Computed values

[HSE] La2ScCu [P4mm] (remark: without LO-TO splitting): highest Γ-point phonon frequency = 168 1/cm
[rVV10] alpha-nitrogen (N) (remark: without LO-TO splitting): highest Γ-point phonon frequency = 2320 1/cm; vs observed: highest zone-centre phonon 2328 cm⁻¹ (Raman)
[PET-OMAD-S (machine-learned potential)] Pd2P [Fm-3m] (remark: without LO-TO splitting): highest Γ-point phonon frequency = 287 1/cm
[Stillinger-Weber (force field)] cubic HgTe [F-43m], -1.5% biaxial strain parallel to (001) (remark: without LO-TO splitting): highest Γ-point phonon frequency = 173 1/cm; vs observed: HgTe (zinc blende, F-43m): highest zone-centre phonon 116 cm⁻¹ (film, 1.5 K, resonant Raman scattering)
[HSE] TiZn2Si [P4/mmm] (remark: without LO-TO splitting): highest Γ-point phonon frequency = 332 1/cm
[HISS] Ti4Zr [I4/m] (remark: without LO-TO splitting): highest Γ-point phonon frequency = 245 1/cm
[GGA-PBEsol] ordered In0.2Ga0.8As [I-4] (remark: without LO-TO splitting): highest Γ-point phonon frequency = 259 1/cm
[r²SCAN] ordered In0.4Ga0.2Al0.4As [Imm2] (remark: without LO-TO splitting): highest Γ-point phonon frequency = 374 1/cm
[GGA-PBEsol] NaLa2TaO6 [P21/c], shear strain of +2.25% between the [010] and [100] directions (remark: without LO-TO splitting): highest Γ-point phonon frequency = 726 1/cm
[PET-OMat-S (machine-learned potential)] P4SeTe5 [C2/m] (remark: without LO-TO splitting): highest Γ-point phonon frequency = 302 1/cm
[r²SCAN] Pb4ZnCuO6 [C2/m], on the lattice of Ba4ZnCuO6 (remark: without LO-TO splitting): highest Γ-point phonon frequency = 663 1/cm
[HSE] CoNi2Cd3 [P4/mmm], on the lattice of CoNi2Ga3 (remark: without LO-TO splitting): highest Γ-point phonon frequency = 325 1/cm
[GGA-PBEsol] HfTiVN3 [P3m1], -0.8% biaxial strain parallel to (0001) (remark: without LO-TO splitting): highest Γ-point phonon frequency = 598 1/cm
[PET-MAD-S 1.6 (machine-learned potential)] ordered Mg0.2Hg0.2Zn0.6Se [R3m] (remark: without LO-TO splitting): highest Γ-point phonon frequency = 323 1/cm
[r²SCAN] InGa5As6 [P3m1], lattice parameters set to InGa5P6 values (remark: without LO-TO splitting): highest Γ-point phonon frequency = 316 1/cm
[MACE-MPA-0 (machine-learned potential)] Ag3SbTe4 [I-42m] (remark: without LO-TO splitting): highest Γ-point phonon frequency = 157 1/cm